Simulation summary

We ran r2SCAN on interstitial Cl in Pt3Ge4 (R-3m) and found that its effective volume of one added chlorine atom is 33.8 Å³ and its change in total cell magnetisation on addition of one chlorine atom is 0.00 μB. When SrCd4Ge2(041) (Cmmm) is calculated with r2SCAN (remark: on (041), next to Ge and Sr), the E_a(H2* dissociation, r2SCAN) is 0.95 eV, the dissociative adsorption barrier of gas-phase H2 (r2SCAN) is 0.857 eV and the transition-state energy E_TS for dissociative adsorption of H2 (r²SCAN) is 0.86 eV. When tetragonal TlInTe2 is calculated with DD-RSH-CAM with spin-orbit coupling, the calculated band gap E_g is 0.84 eV. Experimentally, it has a band gap of 0.86 eV (indirect). We ran r2SCAN on NbW8 (R-3) (slab: large) and found that its E_ads(H) from r2SCAN is -0.94 eV, its E_ads(Cl) from r2SCAN is -2.17 eV and its E_ads(H) − E_ads(Cl) (r2SCAN) is 1.23 eV. When LaNdSe3 (Pnma) is calculated with r2SCAN+rVV10, the calculated density is 6.31 g cm⁻³ and the ΔE vs. competing phases is -6 meV per atom. We ran r2SCAN+U on magnesioferrite (MgFe2O4) and found that its largest atom-resolved magnetic moment is 4.03 μB, its saturation magnetic polarisation J_s is 0.00 T and its FM stabilisation energy against the most favourable competing order is -2 meV per magnetic atom. In experiments on MgFe2O4 (Fd-3m), the ordered moment is 3.89 μB (spinel, for Fe, Fe3+ on tetrahedral A site, 14 mol% Mg on A sites, neutron diffraction) and the saturation magnetisation is 0.138 T (magnesioferrite). When PrTi6Sb7O24(010) (P1) is calculated with r2SCAN, the specific surface energy is 0.86 J/m². We ran PBEsol on Hf4CoAg (F-43m) and found that its shear modulus G is 35 GPa and its Young modulus is 97 GPa. When L12 TiIr3 (Pm-3m) is calculated with r2SCAN, the atomic volume is 14.3 Å³ per atom. Measurements on TiIr3 (Pm-3m) find a volume of 14.36 Å³/atom (diffraction). When α-MnMoO4 is calculated with r2SCAN+rVV10, the largest atom-resolved magnetic moment is 4.05 μB, the saturation magnetic polarisation J_s is 0.00 T and the FM stabilisation energy against the most favourable competing order is -15 meV per magnetic atom. When NiIr2(110) (Immm) is calculated with BEEF-vdW, on RPBE's structures, the E_ads(O) from BEEF-vdW is 0.57 eV, the BEEF-vdW-computed energy of adsorption for CO is -1.91 eV and the BEEF-vdW adsorption energy of O relative to that of CO is 2.47 eV. We ran r2SCAN on face-centered cubic Pt and found that its shear modulus G is 50 GPa and its Young modulus is 142 GPa. As measured, it has a shear modulus of 61 GPa (fcc, commercial purity) and a Young's modulus of 173 GPa (293 K, 99.9% Pt). When the (015) surface of WPt2 (Immm) is calculated with r2SCAN, the work function φ is 5.35 eV. When Ga8BiAs7 (F-43m) is calculated with r2SCAN with spin-orbit coupling, the valence-band-edge spin splitting calculated with r²SCAN is 0.000 meV, the CBM spin splitting (r2SCAN) is 0.000 meV, the r2SCAN k-linear spin-splitting coefficient at the CBM is 0.00 eV Å, the Rashba contribution to the spin texture at the conduction band edge (r2SCAN) is 0.00 % and the ΔE_valley (VBM, r2SCAN) is 0.000 meV. We ran r2SCAN+D4 on Bi2OSe2 (C2/m) and found that its ΔH_f is -0.72 eV/atom. We ran r2SCAN on SrYScTe4 (Pnma) and found that its calculated density is 5.28 g cm⁻³, its ΔE vs. competing phases is 4 meV per atom and its atomization energy per atom is 4.42 eV/atom.